DFT results

[DFT (PBEsol)] Hf4Y2C3N3 (P2/m, no. 10), superlattice with 1/1 periodicity: formation energy from the elements = -1.4 eV/atom
[BEEF-vdW] intermetallic NiRuAl3 (Cmmm, no. 65), superlattice with 1/1 periodicity: formation energy from the elements = -0.6 eV/atom
[SevenNet-l3i5 (machine-learned potential)] intermetallic Mn4Fe (I4/m, no. 87) (remark: doubtful: it relaxed to a cell whose proportions differ from the given one's by over 8%): formation energy from the elements = 0.0 eV/atom
[MS0] HfZrInN (P2/c), 2 + 2 superlattice (remark: doubtful: it includes the strain energy of another functional's geometry): formation energy from the elements = -1.1 eV/atom
[DFT (PBEsol)] Cu3Ni3Li2 (R-3m), 1 + 1 superlattice: formation energy from the elements = 0.0 eV/atom
[DFT (r2SCAN)] silver tin phosphide Ag2SnP2 (P-3m1, no. 164): formation energy from the elements = 0.2 eV/atom
[TM] intermetallic IrGa2 (C2/m, no. 12) (remark: doubtful: it includes the strain energy of another functional's geometry): formation energy from the elements = -0.4 eV/atom
[r2SCAN+D3(BJ)] NbSe2 (niobium diselenide) (R-3m, no. 166): formation energy from the elements = -1.0 eV/atom
[LAK] cesium copper iodide Cs3Cu2I (P4/mmm, no. 123) (remark: doubtful: it includes the strain energy of another functional's geometry): formation energy from the elements = -0.4 eV/atom
[DFT (PBEsol)] Zn2Ru2Y4BC (Pmma, no. 51), superlattice with 2/2 periodicity: formation energy from the elements = -0.3 eV/atom
[DFT (r2SCAN)] ordered LaNiSnSi0.5Ge0.5 (Amm2, no. 38), superlattice with 1/1 periodicity: formation energy from the elements = -0.8 eV/atom
[DFT (PBEsol)] lead cadmium tin selenide Pb2CdSnSe4 (P2/m, no. 10): formation energy from the elements = -0.5 eV/atom
[vdW-DF-C09] Y2Pt2NiPdIn2 (P3m1), 2 + 2 superlattice (remark: doubtful: it includes the strain energy of another functional's geometry): formation energy from the elements = -0.8 eV/atom
[DFT (PBEsol)] LuGe (Cmcm): formation energy from the elements = -0.9 eV/atom
[BLYP] Nb2Pd3Pt3 (Pmmn), 2 + 2 superlattice (remark: doubtful: it includes the strain energy of another functional's geometry): formation energy from the elements = -0.5 eV/atom
[MACE-MPA-0 (machine-learned potential)] ordered Hf0.5Zr0.5CuGa (P-6m2, no. 187), superlattice with 2/2 periodicity: formation energy from the elements = -0.4 eV/atom
[SOGGA] intermetallic Zr4CoRh (P4/mmm, no. 123), superlattice with 1/1 periodicity (remark: doubtful: it includes the strain energy of another functional's geometry): formation energy from the elements = -0.3 eV/atom
[hybrid DFT (HSE06)] strontium lithium copper phosphide Sr2LiCuP2 (Pmm2, no. 25), superlattice with 2/2 periodicity: formation energy from the elements = -0.9 eV/atom
[hybrid DFT (HSE06)] intermetallic Nb3Zn (Pm-3n, no. 223) (remark: doubtful: it includes the strain energy of another functional's geometry): formation energy from the elements = 0.0 eV/atom
[DFT (PBEsol)] TiNb4In (Amm2): formation energy from the elements = 0.0 eV/atom
[LAK] ordered ReSSe0.5Te0.5 (P3m1, no. 156) (remark: doubtful: it includes the strain energy of another functional's geometry): formation energy from the elements = -0.1 eV/atom
[MS2] intermetallic TaCr2 (Fd-3m, no. 227) (remark: doubtful: it includes the strain energy of another functional's geometry): formation energy from the elements = 0.0 eV/atom [experiment: formation enthalpy -27 kJ/mol (at 298 K, from earlier thermochemical measurements)]
[MACE-MPA-0 (machine-learned potential)] ordered Ta0.5Nb0.5RuCoAl (P-4m2, no. 115), superlattice with 2/2 periodicity: formation energy from the elements = -0.5 eV/atom
[DFT (r2SCAN)] copper iron selenide Cu3FeSe4 (P-43m, no. 215): formation energy from the elements = -0.3 eV/atom